DFT results

Calculations on a (110)-oriented surface of Cs5HF4 [I4/m] (20.1 Å thick) with DFT (r2SCAN) (remark: doubtful) yield a calculated direct gap Eg,dir of 3.444 eV.
Calculations on P substituting for Ge (site 5 of 5) in Ge13Si [R3] (1 in 52) with vdW-DF-cx (remark: doubtful: it includes the strain energy of another functional's geometry) yield an energy of substitution of 0.38 eV.
With DFT (r2SCAN), we obtain for a (10-10)-oriented surface of CoPtCu4 [P-3m1] (9.0 Å thick) an average DOS within approximately ±0.2 eV of the Fermi level of 0.519 states/eV per atom, a spin polarization near the Fermi level of -29.05 % and a highest spin magnetic moment among all atomic sites of 2.018 μ_B.
With BEEF-vdW, we obtain for a (11-20)-oriented surface of NbCuSe2 [P63mc] (5.3 Å thick) (remark: doubtful: it includes the strain energy of another functional's geometry) a surface energy of 0.72 J/m².
Calculations on a V_Co^0 center (next to 8 Co and 4 Pd) in Co3Pd [P4/mmm] (Co-rich case, periodic cell with 32 atoms) with DFT-PBEsol yield a formation energy E_f of 1.61 eV.
With DFT (r2SCAN), we obtain for a Be_Cu center in delafossite copper(I) gallium oxide (doped with 25% beryllium) a calculated largest energy gap near the Fermi level of 1.078 eV and a calculated energy gap between occupied and unoccupied states of 0.000 eV. Measurements on undoped CuGaO2 (R-3m) find a band gap of 2.55 eV (powder, optical absorption).
Calculations on Eu substituting for Ga in rock-salt GaN [Fm-3m] (1 in 27) with DFT-PBEsol yield a calculated largest energy gap near the Fermi level of 0.267 eV and a calculated energy gap between occupied and unoccupied states of 0.000 eV. When undoped GaN (phase not stated) is measured, the band gap is 3.4 eV (direct, approximate).
Calculations on Rh4CuAl3 [Pmmm] with BEEF-vdW yield an average DOS within approximately ±0.4 eV of the Fermi level of 0.406 states/eV per atom.
Calculations on an isolated sheet of 16H polytype of cadmium diiodide [P63mc] (1-layer) with rev-vdW-DF2 yield an ionisation energy of 6.49 eV.
With PET-OMat-S (machine-learned potential), we obtain for RuNiCuAl2 [I4mm] a GH of 70.55 GPa, a Young's modulus E in the Hill approximation of 184.8 GPa, a single-crystal elastic constant C11 of 215.9 GPa, a single-crystal elastic constant C12 of 139.1 GPa, a single-crystal elastic constant C13 of 133.8 GPa and a single-crystal elastic constant C33 of 213.7 GPa.
Calculations on FePt2Ni [P4/mmm] with DFT (r2SCAN) yield an average DOS within approximately ±0.4 eV of the Fermi level of 0.660 states/eV per atom, a spin polarization near the Fermi level of -58.06 % and a highest spin magnetic moment among all atomic sites of 3.440 μ_B.
Calculations on Cd3SSe2 [P63mc] with PET-OMAD-S (machine-learned potential) yield a V/N of 27.0 Å^3/atom.
With DFT (r2SCAN), we obtain for Bi substituting for As (9-fold site) in CaRh6As4 [P-6m2] (1 in 12) a length of lattice vector a of 7.305 Å, a unit cell dimension c of 3.785 Å, a doped-site bond distance d_avg, averaged over the 9 nearest neighbours of 2.677 Å and a per-atom volume change ΔV/V0 of 2.463 %.
Calculations on a (010)-oriented surface of strontium zirconium selenide [Pnma] (7.9 Å thick) with vdW-DF-cx yield a CBM depth below vacuum of 3.84 eV.
Calculations on the (11-20) surface of CsCrTe2 [R-3m] (8.3 Å film) with MS0 yield a highest spin magnetic moment among all atomic sites of 3.266 μ_B.
With DFT (r2SCAN), we obtain for a (10-11)-oriented surface of BaCaBiBr [R-3m] (13.5 Å thick) a surface energy of 0.47 J/m².